First-principles data

Crystal & Space group & Case & Method & Remark & Result & experiment \\
\hline
CoNi7 & Fm-3m & neutral B interstitial, 32-atom cell & r2SCAN & - & density of states within about 0.4 eV of the Fermi energy 1.031 states/eV per atom; degree of spin polarisation around E_F -71.07 %; total spin magnetic moment of the cell 25.5 μ_B; maximum local spin moment 1.903 μ_B & - \\
YNiCuSi2 & No. 119 & - & HSE06 & - & density of states within about 0.4 eV of the Fermi energy 0.294 states/eV per atom & - \\
Mg3Y3IrAgCu & No. 143 & - & r2SCAN & - & density of states within about 0.4 eV of the Fermi energy 0.723 states/eV per atom & - \\
Cr2InTe4 & No. 141 & Ni substituting for Cr (Ni_Cr), site fraction 1/8 & r2SCAN & - & density of states within about 0.4 eV of the Fermi energy 0.342 states/eV per atom; degree of spin polarisation around E_F 47.64 %; total spin magnetic moment of the cell 25.24 μ_B; maximum local spin moment 3.576 μ_B & - \\
Co3Ag2Cu3 & P3m1 & Pt substituting for Cu (site 2 of 3), 8.33% Pt & r2SCAN & - & density of states within about 0.4 eV of the Fermi energy 0.562 states/eV per atom; degree of spin polarisation around E_F -47.14 %; total spin magnetic moment of the cell 23.34 μ_B; maximum local spin moment 2.038 μ_B & - \\
Sc5Te8 & No. 12 & Se substituting for Te (Se_Te) (site 2 of 3), site fraction 1/16 & PBEsol & - & density of states within about 0.4 eV of the Fermi energy 0.273 states/eV per atom & - \\
rock salt InN & No. 225 & - & PBEsol & - & density of states within about 0.4 eV of the Fermi energy 0.106 states/eV per atom & - \\
Ta2NbV3N6 & No. 174 & neutral Nb-on-Ta antisite defect (Nb_Ta) (site 1 of 2), 36-site supercell & PBEsol & - & density of states within about 0.4 eV of the Fermi energy 0.276 states/eV per atom & - \\
Y6Rh5Ga & Immm & - & r2SCAN+rVV10 & - & density of states within about 0.4 eV of the Fermi energy 0.516 states/eV per atom & - \\
Ca2Ni3AgSb4 & No. 115 & - & MVS & - & density of states within about 0.4 eV of the Fermi energy 0.485 states/eV per atom & - \\
La2TiMn3B4 & No. 21 & - & r2SCAN & doubtful & density of states within about 0.4 eV of the Fermi energy 0.585 states/eV per atom; degree of spin polarisation around E_F -8.21 %; maximum local spin moment 2.127 μ_B & - \\
Sr4In2Au6Sn3Ge5 & No. 42 & - & r2SCAN+SOC & - & density of states within about 0.4 eV of the Fermi energy 0.265 states/eV per atom & - \\
ordered Sr0.75Ca0.25Rh2 & No. 8 & neutral Sr monovacancy (V_Sr) (next to 12 Rh and 4 Sr), 36-site supercell & r2SCAN & doubtful: the average over energy may be far from the value at the Fermi level itself, and can even change the other way & density of states within about 0.4 eV of the Fermi energy 1.078 states/eV per atom & - \\
Hf4MoWSi4 & P4/m & - & OFR2 & - & density of states within about 0.4 eV of the Fermi energy 0.340 states/eV per atom & - \\
ordered ScP0.5As0.5 & No. 166 & N substituting for P (N_P), site fraction 1/13 & PBEsol & - & density of states within about 0.4 eV of the Fermi energy 0.168 states/eV per atom & - \\
Ca2Au3InGa4 & P-4m2 & Cd substituting for Ga (site 1 of 3), 12.5% Cd & r2SCAN & - & density of states within about 0.4 eV of the Fermi energy 0.397 states/eV per atom & - \\
La2Ir5Ni5 & No. 47 & - & HSE06 & - & density of states within about 0.4 eV of the Fermi energy 0.555 states/eV per atom & - \\
CoCu7 & No. 10 & Au substituting for Cu (Au_Cu) (site 4 of 5), site fraction 1/28 & PBEsol & - & density of states within about 0.4 eV of the Fermi energy 0.560 states/eV per atom; degree of spin polarisation around E_F -41.24 %; total spin magnetic moment of the cell 5.304 μ_B; maximum local spin moment 1.380 μ_B & - \\
Ti2C & R-3m & F substituting for C, 1 in 12 & PBEsol & doubtful: it relaxed to a cell whose proportions differ from the given one's by over 8% & density of states within about 0.4 eV of the Fermi energy 0.688 states/eV per atom & - \\
Rh7Co & Fm-3m & Ir substituting for Rh (next to 12 Rh), 1 in 28 & PBEsol & not the ground state & density of states within about 0.4 eV of the Fermi energy 1.350 states/eV per atom; degree of spin polarisation around E_F 0.61 %; total spin magnetic moment of the cell 12.34 μ_B; maximum local spin moment 1.868 μ_B & - \\
La3AgAl3Ge2 & No. 157 & - & r2SCAN & - & density of states within about 0.4 eV of the Fermi energy 0.429 states/eV per atom & - \\
ordered Zr2.5Ti0.5Zn2 & No. 123 & - & vdW-DF & - & density of states within about 0.4 eV of the Fermi energy 0.850 states/eV per atom & - \\
La2Au4GaGe3 & P-4m2 & - & AM05 & - & density of states within about 0.4 eV of the Fermi energy 0.369 states/eV per atom & - \\
WRh3 & No. 194 & Cd substituting for Rh (Cd_Rh), site fraction 1/18 & PBEsol & - & density of states within about 0.4 eV of the Fermi energy 0.691 states/eV per atom & - \\
IrNiSe4 & No. 12 & S substituting for Se (S_Se) (next to 2 Ir and 1 Ni), site fraction 1/24 & rVV10 & - & density of states within about 0.4 eV of the Fermi energy 0.526 states/eV per atom & - \\
ScPt2Sn & P63/mmc & neutral Sc interstitial, 32-atom cell & r2SCAN & - & density of states within about 0.4 eV of the Fermi energy 0.302 states/eV per atom & - \\
LaFeCN & No. 129 & Ga substituting for Fe (Ga_Fe), site fraction 1/8 & r2SCAN & - & density of states within about 0.4 eV of the Fermi energy 0.309 states/eV per atom; degree of spin polarisation around E_F 21.42 %; total spin magnetic moment of the cell 13.35 μ_B; maximum local spin moment 2.275 μ_B & - \\
MnGa4 & No. 166 & - & HISS & - & density of states within about 0.4 eV of the Fermi energy 0.211 states/eV per atom; maximum local spin moment 2.958 μ_B & MnGa4 (Im-3m): ordered moment 0.8 μB (for Mn, at 1.5 K, by neutron powder diffraction, on a polycrystal) \\
La2AgCu4Ge3 & P-4m2 & - & HSEsol & - & density of states within about 0.4 eV of the Fermi energy 0.305 states/eV per atom & - \\
VMnIr2 & No. 123 & neutral Ir monovacancy (v_Ir), 32-site supercell & r2SCAN+rVV10 & doubtful & density of states within about 0.4 eV of the Fermi energy 0.817 states/eV per atom; degree of spin polarisation around E_F -30.53 %; total spin magnetic moment of the cell 17.38 μ_B; maximum local spin moment 3.365 μ_B & - \\
HfNi4Al3 & No. 123 & neutral Al-on-Hf antisite defect (Al_Hf), 32-site supercell & HISS & - & density of states within about 0.4 eV of the Fermi energy 0.331 states/eV per atom & - \\
NpAl3 & Pm-3m & Zr substituting for Np, 1 in 8 & HISS & not the ground state & density of states within about 0.4 eV of the Fermi energy 0.393 states/eV per atom; degree of spin polarisation around E_F 14.06 %; total spin magnetic moment of the cell 23.95 μ_B; maximum local spin moment 3.603 μ_B & - \\